{"compound": "YNi3Al2", "space_group": "#65", "system": "constrained to the YNi3Ga2 lattice", "method": "HISS", "density of states within about 0.2 eV of the Fermi level [states/eV per atom]": 0.505}
{"compound": "ScZrCoZn", "space_group": "P4mm", "system": "+4.5% shear strain between [001] and [100]", "method": "HSE06", "density of states within about 0.2 eV of the Fermi level [states/eV per atom]": 0.449, "spin polarisation near the Fermi level [%]": -9.66, "largest spin moment on one atom [μB]": 1.791, "energy relative to the unstrained cell [meV/atom]": 8.939, "shear stress [GPa]": 3.550}
{"compound": "LuTiAl6", "space_group": "#187", "method": "r²SCAN+D3(BJ)", "density of states within about 0.2 eV of the Fermi level [states/eV per atom]": 0.457}
{"compound": "ZrMoN", "space_group": "#129", "system": "[110] axis strained uniaxially by -0.5%", "method": "SCAN", "density of states within about 0.2 eV of the Fermi level [states/eV per atom]": 0.392}
{"compound": "TiNiGa", "space_group": "#189", "system": "(10-10) plane strained biaxially by -1%", "method": "vdW-DF-cx", "density of states within about 0.2 eV of the Fermi level [states/eV per atom]": 0.674}
{"compound": "Mg3AgAl3Ge2", "space_group": "#189", "method": "HSE06", "density of states within about 0.2 eV of the Fermi level [states/eV per atom]": 0.265}
{"compound": "CaLa", "space_group": "#187", "method": "HSE06", "density of states within about 0.2 eV of the Fermi level [states/eV per atom]": 1.304, "mean Fermi velocity [10⁵ m/s]": 2.679}
{"compound": "Nb3Au2", "space_group": "#139", "system": "(001) plane strained biaxially by +1.2%", "method": "HSE06", "density of states within about 0.2 eV of the Fermi level [states/eV per atom]": 0.513, "energy relative to the unstrained cell [meV/atom]": 4.731, "mean in-plane stress, positive in tension [GPa]": 3.527}
{"compound": "InGaPSb", "space_group": "#156", "method": "MGGAC", "density of states within about 0.2 eV of the Fermi level [states/eV per atom]": 0.062}
{"compound": "MnCu4In", "space_group": "#216", "system": "uniaxial strain ∥ [110]: +3%, transverse dimensions constant", "method": "r2SCAN", "density of states within about 0.2 eV of the Fermi level [states/eV per atom]": 0.332, "spin polarisation near the Fermi level [%]": 20.79, "largest spin moment on one atom [μB]": 4.333, "energy relative to the unstrained cell [meV/atom]": 7.078, "uniaxial stress, positive in tension [GPa]": 5.350, "experiment": "unstrained MnCu4In (P63mc): ordered moment 4.5 μB (for Mn, at 22 K, by neutron diffraction)"}
{"compound": "Sc2RhPt", "space_group": "#123", "method": "PBEsol", "density of states within about 0.2 eV of the Fermi level [states/eV per atom]": 0.546, "mean Fermi velocity [10⁵ m/s]": 5.389, "shear modulus (Hill average) [GPa]": 39.43, "Young's modulus (Hill average) [GPa]": 108.9, "elastic constant C11 [GPa]": 191.2, "elastic constant C12 [GPa]": 126.6}
{"compound": "IrNiGe", "space_group": "#129", "method": "LDA", "density of states within about 0.2 eV of the Fermi level [states/eV per atom]": 0.906}
{"compound": "AuIn2", "space_group": "C2/c", "method": "HSE03", "density of states within about 0.2 eV of the Fermi level [states/eV per atom]": 0.323}
{"compound": "MgPtPdGa", "space_group": "#47", "method": "optB88-vdW", "density of states within about 0.2 eV of the Fermi level [states/eV per atom]": 0.382, "mean Fermi velocity [10⁵ m/s]": 6.997}
{"compound": "VRh", "space_group": "#10", "system": "+2% biaxial strain parallel to (001), zero out-of-plane strain", "method": "PBEsol", "density of states within about 0.2 eV of the Fermi level [states/eV per atom]": 0.784, "energy relative to the unstrained cell [meV/atom]": 18.68, "mean in-plane stress, positive in tension [GPa]": 10.65}
{"compound": "La2Rh2Ag", "space_group": "#10", "system": "(001) plane strained biaxially by +2.4%", "method": "r²SCAN+SOC", "density of states within about 0.2 eV of the Fermi level [states/eV per atom]": 0.587}